Simulation summary

With LAK, we obtain for CGe₂Si₂Sn (I4̄m2) a cell volume per atom of 19.9 Å³ per atom.
In experiments on BrFSr (P4/nmm), the refractive index is 1.728 (powder, at 589 nm, in the basal plane, grain immersion in white light). Calculations on PbFCl-type BrFSr with PBE yield a softest optical mode frequency at q = 0 (negative if unstable) of 84.26 cm⁻¹, a one-third of the trace of the high-frequency dielectric tensor of 3.169, a directionally averaged long-wavelength refractive index of 1.780 and a linear birefringence (e-ray index minus o-ray index) of -0.042.
As measured, AlGa3N4 (alloy, P63mc) has a band gap of 3.95 eV (film, 106 nm, 300 K, spectroscopic ellipsometry). Calculations on AlGa₃N₄ (P4̄3m) (-1% uniaxial strain along [111]) with r2SCAN+D3(BJ) yield a calculated lowest direct bandgap of 2.726 eV.
With PBEsol, we obtain for NbO₁₀TaV₂ (Pm) a harmonic mean of the directional hole effective masses of 2.151 mₑ.
Calculations on AlAsBSb (R3m) with r2SCAN+rVV10 yield a volumetric mass density of 5.089 g/cm3, a mean nearest-neighbor separation of 2.237 Å, a unit-cell edge length a of 3.278 Å, a cell length c of 24.66 Å and an Al-site bond distance averaged over the first neighbor shell of 2.582 Å.
With PBEsol, we obtain for WMo2Si6 (C222) (-3% uniaxial strain along [010]) a unit-cell edge length a of 4.593 Å, a b-axis length of 7.688 Å, a cell length c of 6.637 Å, a volumetric mass density of 7.713 g/cm3, a mean nearest-neighbor separation of 2.547 Å and a shortest center-to-vertex distance in the Mo coordination polyhedron of 2.554 Å.
With PBE, we obtain for SSeSnZn (P4/mmm) a near-Fermi-level density of states (DOS, window half-width ≈ 0.2 eV) of 0.232 states/eV per atom and a Fermi-surface average of v_F of 8.045 10⁵ m/s.
With PBE, we obtain for O₆SnSr₂Zr (P4/mmm) a cell volume per atom of 14.4 Å³ per atom.